Calculated properties

ordered Al0.125In0.25Ga0.625As (space group I-4m2, no. 119) | PBEsol | alloy formation enthalpy from the P-43m parent compounds InGa3As4 and Al3InAs4: 1.093 meV per atom
ordered SnS1.25Se0.75 (space group R3m, no. 160), Ga_Sn defect (next to 4 S and 2 Se), dopant: Ga, 25% | LDA | theoretical energy of the lowest unoccupied state relative to the highest occupied state: 0.000 eV
ordered AlP0.75As0.25 (space group Pm, no. 6), V_P^0 defect (site 1 of 3), 32-atom host supercell, chemical potentials taken from the elemental phases | r²SCAN | formation enthalpy: 4.91 eV
ordered Ga0.5Al0.5As0.5Sb0.5(11-20) surface (space group P3m1, no. 156), film 4.2 angstroms in thickness | PET-OMAD-S (machine-learned potential) | γ_surf: 0.48 J m-2
PtNi3 (space group C2/m, no. 12) | LDA | average DOS within approximately ±0.2 eV of the Fermi level: 1.702 states/eV per atom | DOS spin polarization near E_F: -70.41 % | largest single-site spin moment (m_max): 0.682 Bohr magnetons
BiSb3Te6 (space group Cm, no. 8), Si_Sb defect (site 3 of 3), on 1 of 9 sublattice sites | RPBE+D3 (remark: doubtful) | net spin magnetization integrated over the cell: 0.001 Bohr magnetons | largest single-site spin moment (m_max): 0.000 Bohr magnetons
PdNiSi2(001) surface (space group P21, no. 4), film 9.3 angstroms in thickness | PBEsol | average DOS within approximately ±0.2 eV of the Fermi level: 0.436 states/eV per atom
ordered YIn0.5Ga1.5N3 (space group P31m, no. 157) | PBEsol (remark: doubtful) | m_h* (harmonic average over directions): 4.000 m_e
ordered Mg0.2Cd0.6Hg0.2Te(100) surface (space group Imm2, no. 44), film 7.0 angstroms in thickness | MACE-MPA-0 (machine-learned potential) | γ_surf: 0.19 J m-2
MoSi4C5 (space group P3m1, no. 156), V_C^0 defect (site 4 of 5), 40 atoms/cell | LDA (remark: doubtful: the average over energy may be far from the value at the Fermi level itself, and can even change the other way) | average DOS within approximately ±0.4 eV of the Fermi level: 0.252 states/eV per atom
zinc-blende hafnium monocarbide | LDA (remark: doubtful: it includes the strain energy of another functional's geometry) | formation enthalpy: -0.31 eV per atom [experiment: HfC (Fm-3m): formation enthalpy -208 kJ/mol (298 K)]
Sn3Ge6Se4S2Te3 (space group Cm, no. 8) | LDA (remark: doubtful) | m_h* (harmonic average over directions): 0.207 m_e
SnPt3S8 (space group P-3m1, no. 164), nanosheet, number of layers: 2 | PBE+D3(BJ) | CBM depth below vacuum: 4.93 eV
BiSbTe3 (space group R3m, no. 160), nanosheet, layer count 1 | PET-OMat-S (machine-learned potential) (remark: doubtful: it includes the strain energy of another functional's geometry) | formation enthalpy: -0.17 eV per atom
In2CuIrSn2 (space group R-3m), (11-20) surface, 6.7 Å film | MACE-MPA-0 (machine-learned potential) | γ_surf: 0.64 J m-2
wurtzite boron phosphide(10-10) surface, film 5.5 angstroms in thickness | HSE06 | ionisation energy: 5.94 eV